At the r²SCAN-L level, Zr₆AuBi₂ (P6̄2m) shows a heat of formation of -0.4 eV/atom.

According to r²SCAN, TaW₄Cr₄ (I4/mmm) has a heat of formation of 0.1 eV/atom.

At the vdW-DF2 level, ZnS₂O₇ (P1̄) (remark: doubtful: it includes the strain energy of another functional's geometry) shows a heat of formation of -1.3 eV/atom.

At the GGA-PBEsol level, Ag₂ScAlO₄ (R3̄m) shows a heat of formation of -2.1 eV/atom.

According to r²SCAN, MnGe₇SeTe₇ (Cm) has a heat of formation of -0.1 eV/atom.

At the PET-OMat-S (machine-learned potential) level, CoAl₅ (P3̄m1) shows a heat of formation of -0.1 eV/atom.

Experiment gives Co3Mo (P63/mmc) a formation enthalpy of -21.2 kJ/mol (298 K, solid-electrolyte emf data). According to TPSS, D019 Co3Mo (P63/mmc) has a heat of formation of -0.1 eV/atom.

At the GGA-PBEsol level, La₆Sn₃O₂ (I4/mmm) shows a heat of formation of -1.6 eV/atom.

According to rev-vdW-DF2, Ti₃SeTe₅ (P3m1) has a heat of formation of -0.8 eV/atom.

At the RPA@r²SCAN level, KIrS2 (P-3m1) shows a heat of formation of -0.9 eV/atom.

At the HSE level, HfTiZr₂Pt₂Si₆ (Cm) (remark: doubtful: it includes the strain energy of another functional's geometry) shows a heat of formation of -0.7 eV/atom.

According to TM, HfNi₄Au (F4̄3m) has a heat of formation of -0.4 eV/atom.

At the DFT-LDA level, AuCu₂In₂ (I4mm) (remark: doubtful: it includes the strain energy of another functional's geometry) shows a heat of formation of 0.0 eV/atom.

According to r²SCAN, KAuC₂N₂ (R3̄m) (remark: doubtful: it relaxed to a cell whose proportions differ from the given one's by over 8%) has a heat of formation of -0.2 eV/atom.

According to TM, Zr₅NbC₂As₂ (Amm2) (remark: doubtful: it includes the strain energy of another functional's geometry) has a heat of formation of -1.1 eV/atom.

At the GGA-PBEsol level, Pd₂CuSn (Pmmn) shows a heat of formation of -0.4 eV/atom.

At the SG4 level, Al₇P₄Sb₃ (R3) (remark: doubtful: it includes the strain energy of another functional's geometry) shows a heat of formation of -0.3 eV/atom.

At the rMS-RPBEl level, NpCo2Si2 (I4/mmm) (remark: not the ground state) shows a heat of formation of -0.4 eV/atom.

According to GGA-PBEsol, Sc₄AgMg₂In (R3̄m) has a heat of formation of -0.2 eV/atom.

At the HSE level, Ca₂Se₃ (P1̄) shows a heat of formation of -1.6 eV/atom.

At the DFT-LDA level, Zr₄RuAu (P4/mmm) (remark: doubtful: it includes the strain energy of another functional's geometry) shows a heat of formation of -0.4 eV/atom.

According to AM05, SrAu₂GeS₄ (I222) (remark: doubtful: it includes the strain energy of another functional's geometry) has a heat of formation of -0.6 eV/atom.

At the GGA-PBEsol level, PdCuIn (P-6m2) shows a heat of formation of -0.2 eV/atom.

At the HSE level, BaGeS2O8 (R-3m) shows a heat of formation of -1.8 eV/atom.

At the DFT-LDA level, RhCo₃P (Pm3̄m) (remark: doubtful: it includes the strain energy of another functional's geometry) shows a heat of formation of 0.5 eV/atom.

According to rVV10, InB₂As₃ (P6₃/m) has a heat of formation of 0.4 eV/atom.

At the GGA-PBEsol level, C₈H₁₈N₂Te₄ (C2/m) (remark: doubtful: it includes the strain energy of another functional's geometry) shows a heat of formation of 0.0 eV/atom.

According to MACE-MPA-0+D3(BJ) (machine-learned potential), ScTiO₃ (Pmn2₁) has a heat of formation of -3.3 eV/atom.

At the PET-MAD-S 1.6 (machine-learned potential) level, In₇Pb₅ (Pmm2) shows a heat of formation of 0.0 eV/atom.

At the HSE level, VCrGaC (P3m1) (P3m1 order with 33% unlike pairs) (remark: doubtful: it includes the strain energy of another functional's geometry) shows a heat of formation of -0.1 eV/atom.

At the r²SCAN-L level, Zr₆FeBi₂ (P6̄2m) shows a heat of formation of -0.3 eV/atom.

According to HSE, VMo₃B₄ (Cmc2₁) (Cmc21-ordered, unlike-pair fraction 40%) (remark: doubtful: it includes the strain energy of another functional's geometry) has a heat of formation of -0.6 eV/atom.